DFT results

Crystal; Symmetry; System; lab value; Functional; Remark; Result
SbSeO; I4/mmm, No. 139; at the lattice parameters of BiSeO; -; HSE; doubtful; computed lowest direct bandgap 0.784 eV
RbMgH₂F; P4/mmm, No. 123; +2.25% strain along [110], no Poisson relaxation; -; r²SCAN; -; "strain energy 1.938 meV/atom; axial stress under uniaxial loading (tensile positive) 1.970 GPa"
Y2IrPdC; P4/mmm; -; -; PET-OMat-S (machine-learned potential); -; V/N 19.1 A^3/atom
SiSe₂ (silicon diselenide); I-42d, No. 122; -; SiSe2 (bulk chain structure of edge-sharing tetrahedra, Ibam): highest zone-centre phonon 515 cm⁻¹ (Raman); GGA-PBEsol; without LO-TO splitting; highest Γ-point phonon frequency 443 cm⁻¹
VTaC; R3m, No. 160; -; -; GGA-PBEsol; -; "mean density of states in a window of roughly ±0.2 eV centred on EF 0.743 states/eV per atom; mean Fermi speed 2.767 10⁵ m/s; direction-averaged ωp 3.594 eV; in-plane Drude plasma frequency 3.452 eV; ωp ∥ c 3.863 eV; directionally averaged resistivity–mean free path product 11.83 10⁻¹⁶ Ω m²"
NaMnSe₂; I-4m2, No. 119; -; -; PET-OMat-S (machine-learned potential); -; "elastic constant C44 3.56 GPa; Hill-averaged Poisson ratio 0.418; isotropic aggregate VP 3.116 km/s; S-wave velocity of the polycrystalline material 1.167 km/s; Debye temperature from elastic constants 137.2 K"
V₈Ir; I4/mmm, No. 139; -; -; HSE; -; V/N 13.0 A^3/atom
CrB₄ (chromium tetraboride); Immm, No. 71; biaxially strained by -0.8% in the (001) plane; "CrB4 (Immm): a = 2.866, b = 4.744, c = 5.477 Å (diffraction, on the paper's own axes); unstrained CrB4 (Pnnm): density 4.25 g/cm³ (theoretical density)"; r²SCAN; -; "a 2.826 Å; cell parameter along the b axis 4.694 Å; length of lattice vector c 5.467 Å; crystal density 4.361 g/cm^3; average nearest-neighbor distance 1.794 Å; minimum distance from B to its nearest neighbors 1.722 Å"
Sr2PtAl; R3m; -; -; OFR2; -; V/N 33.1 A^3/atom
RbK₂Ag₃Sb₂; R-3m, No. 166; -; -; PET-OMat-S+D3(BJ) (machine-learned potential); -; V/N 30.4 A^3/atom
HfLi; P4/nmm, No. 129; -; -; GGA-PBEsol; doubtful; mean Fermi speed 3.572 10⁵ m/s
In₂Al₂PSb₃; P3m1, No. 156; -; -; HSE; doubtful: the gap is so narrow that the bands may be inverted; directional harmonic mean hole mass ⟨1/mh*⟩⁻¹ 0.156 m_e
CsCl-type cesium hydride; Pm-3m, No. 221; -; CsH (Fm-3m): volume 32.40 Å³/atom (diffraction); HSE; -; V/N 28.1 A^3/atom
Cd₃ZnS₃Te; Pm, No. 6; (010) biaxial strain, ε∥ = +1%, ε⊥ = 0; -; r²SCAN; -; frequency of the lowest Γ-point optical mode (negative values denote imaginary frequencies) 43.87 cm⁻¹
Cs₂SrZn₂Se₂S₂; C2/m, No. 12; -; -; PET-OMAD-S+D3(BJ) (machine-learned potential); -; "S-wave velocity of the polycrystalline material 2.005 km/s; Debye temperature from elastic constants 221.3 K"
BeHg2Se2Te; Imm2; -; -; HSE; -; "computed lowest direct bandgap 0.856 eV; directional harmonic mean hole mass ⟨1/mh*⟩⁻¹ 0.165 m_e"